DFT results

We ran GGA-PBEsol on ZrGa2Al3 (P-4m2) (remark: without LO-TO splitting) and found that its highest Γ-point phonon frequency is 323 cm-1. We ran PET-MAD-S 1.6 (machine-learned potential) on Ga2Se2Te (I41md) (remark: without LO-TO splitting) and found that its highest Γ-point phonon frequency is 285 cm-1. We ran r²SCAN on CV$_{2}$ (No. 164) (+3% [0001] uniaxial strain, lateral dimensions fixed) (remark: without LO-TO splitting) and found that its highest Γ-point phonon frequency is 669 cm-1. When delta-TaNO is calculated with GGA-PBEsol (remark: without LO-TO splitting), the highest Γ-point phonon frequency is 780 cm-1. When TaNO (P21/c) is measured, the highest zone-centre phonon is 835 cm⁻¹ (powder, Raman at ambient conditions). We ran PET-MAD-S 1.6 (machine-learned potential) on Ti4Mg3 (P6/mmm) (remark: without LO-TO splitting) and found that its highest Γ-point phonon frequency is 491 cm-1. We ran GGA-PBEsol on Ag3AsSe4 (P-43m) (remark: without LO-TO splitting) and found that its highest Γ-point phonon frequency is 219 cm-1. We ran HSE06 on CsPbI3 (Cmcm) (remark: without LO-TO splitting) and found that its highest Γ-point phonon frequency is 104 cm-1. When LaRh$_{2}$Zn$_{3}$ (No. 191) is calculated with SevenNet-l3i5 (machine-learned potential) (remark: without LO-TO splitting), the highest Γ-point phonon frequency is 226 cm-1. When Cu2Al2Te3S (C2) is calculated with PET-OMat-S (machine-learned potential) (remark: without LO-TO splitting), the highest Γ-point phonon frequency is 367 cm-1. We ran GFN1-xTB (tight binding) on Ga2Al4P5As (P3m1) (remark: without LO-TO splitting) and found that its highest Γ-point phonon frequency is 428 cm-1. We ran HSE06 on TiMoNi$_{2}$Zn$_{2}$ (No. 164) (remark: without LO-TO splitting) and found that its highest Γ-point phonon frequency is 282 cm-1. When Sr$_{2}$MnO$_{2}$F$_{2}$ (No. 139) is calculated with r²SCAN (remark: not the ground state; doubtful: the run may have ended in a false, metastable or unconverged electronic or spin state; without LO-TO splitting), the highest Γ-point phonon frequency is 486 cm-1. When Cu$_{2}$CdSiSeTe$_{3}$ (No. 8) (-3% [100] uniaxial strain, lateral dimensions fixed) is calculated with r²SCAN (remark: without LO-TO splitting), the highest Γ-point phonon frequency is 382 cm-1. We ran r²SCAN+rVV10 on MoSSe (No. 11) (in the unit cell of ZrSSe) (remark: without LO-TO splitting) and found that its highest Γ-point phonon frequency is 386 cm-1. In experiments on MoSSe (P3m1), the highest zone-centre phonon is 442 cm⁻¹ (film, 1 layer, 10 K, Raman). When SrAgLaIn (No. 99) is calculated with GGA-PBEsol (remark: without LO-TO splitting), the highest Γ-point phonon frequency is 118 cm-1. We ran HSE06 on MgZn5CdO7 (Cm) (remark: without LO-TO splitting) and found that its highest Γ-point phonon frequency is 603 cm-1. When vacancy-ordered double perovskite Cs2HfBr6 (Fm-3m) is calculated with r²SCAN (remark: without LO-TO splitting), the highest Γ-point phonon frequency is 200 cm-1. We ran r²SCAN on ordered In$_{0.5}$Ga$_{0.5}$P$_{0.25}$Sb$_{0.75}$ (No. 156) (-0.8% axial strain in the [0001] direction) (remark: without LO-TO splitting) and found that its highest Γ-point phonon frequency is 315 cm-1. When MgRuIn (No. 47) is calculated with HISS (remark: without LO-TO splitting), the highest Γ-point phonon frequency is 313 cm-1. When Ga3P2As (Imm2) is calculated with GGA-PBEsol (remark: without LO-TO splitting), the highest Γ-point phonon frequency is 369 cm-1. When CN$_{6}$O (No. 62) (2 GPa) is calculated with rVV10 (remark: without LO-TO splitting), the highest Γ-point phonon frequency is 2190 cm-1. We ran rVV10 on CH$_{5}$NO$_{2}$ (No. 7) (remark: without LO-TO splitting) and found that its highest Γ-point phonon frequency is 3128 cm-1. We ran GGA-PBEsol on CdIn4P4Se (R3m) (on the lattice of CdGa4P4Se) (remark: without LO-TO splitting) and found that its highest Γ-point phonon frequency is 409 cm-1. When Hg3Zn2Te5 (I-4m2) is calculated with PET-OMAD-S+D3(BJ) (machine-learned potential) (remark: without LO-TO splitting), the highest Γ-point phonon frequency is 191 cm-1. We ran PET-MAD-S 1.6 (machine-learned potential) on InGa2AlP4 (P3m1) (on the lattice of InGa2AlAs4) (remark: without LO-TO splitting) and found that its highest Γ-point phonon frequency is 396 cm-1. We ran GGA-PBEsol on BaPdO$_{3}$ (No. 186) (+1.2% axial strain in the [11-20] direction) (remark: without LO-TO splitting) and found that its highest Γ-point phonon frequency is 599 cm-1. When pyrochlore lutetium titanate (No. 227) (-1% axial strain in the [001] direction) is calculated with r²SCAN (remark: without LO-TO splitting), the highest Γ-point phonon frequency is 812 cm-1. When FrRbK$_{2}$OI$_{2}$ (No. 107) is calculated with PET-MAD-S 1.6 (machine-learned potential) (remark: without LO-TO splitting), the highest Γ-point phonon frequency is 259 cm-1. When Pt$_{5}$In (No. 189) is calculated with HSE06 (remark: without LO-TO splitting), the highest Γ-point phonon frequency is 174 cm-1. When Cs$_{2}$SbO$_{3}$F (No. 107) is calculated with r²SCAN (remark: without LO-TO splitting), the highest Γ-point phonon frequency is 714 cm-1. When α-V2O5 (Pmmn) (+1% biaxial strain in the (001) plane) is calculated with r²SCAN (remark: without LO-TO splitting), the highest Γ-point phonon frequency is 1041 cm-1. In the lab, unstrained V2O5 (layered V2O5 (PDF 41-1426), Pmmn) shows a highest zone-centre phonon of 996 cm⁻¹ (powder, operando Raman spectroscopy). We ran GGA-PBEsol on Ca$_{3}$Sn$_{2}$PbTe$_{6}$ (No. 12) (remark: without LO-TO splitting) and found that its highest Γ-point phonon frequency is 165 cm-1.